According to r²SCAN+U+rVV10, Cu2PoO4 (space group I41/a) has a volume of 11.2 Å^3/atom.

At the r2SCAN level, lanthanum gadolinium oxide (LaGdO3) (space group #62) shows a volume of 15.8 Å^3/atom.

At the r²SCAN+U level, barium molybdate (BaMoO4) (space group #33) shows a bulk modulus B of 51 GPa. Measurements on BaMoO4 (scheelite, I41/a) find a bulk modulus of 56 GPa (high-pressure synchrotron powder X-ray diffraction).

According to r2SCAN, a (130)-oriented surface of Sr2MnCu2N (strontium manganese copper nitride) (space group #65) has a work function of 3.35 eV.

At the r²SCAN+rVV10 level, PbS4 (lead sulfide) (space group #92) shows a crystal density of 4.34 g/cm^3, a ΔE vs. competing phases of 74 meV per atom and a cohesive energy E_c of 3.25 eV per atom.

According to r2SCAN, Mn8Co13Sb8 (manganese cobalt antimonide) (space group #119) has a bulk modulus B of 150 GPa.

According to r2SCAN, Hf6N2Po (space group #20) has an elongation of the equilibrium morphology of 1.07, a flatness of the equilibrium crystal shape of 5.56, an area fraction of the dominant facet family in the Wulff shape of 76 %, a weighted surface energy of the Wulff shape of 0.64 J m⁻², a formation energy ΔE_f for a 5 nm crystallite of -0.785 eV per atom and a sphericity of the Wulff shape of 0.57.

At the PBEsol level, Pd3Se (palladium selenide) (space group #63) shows a formation energy per atom of -0.18 eV per atom.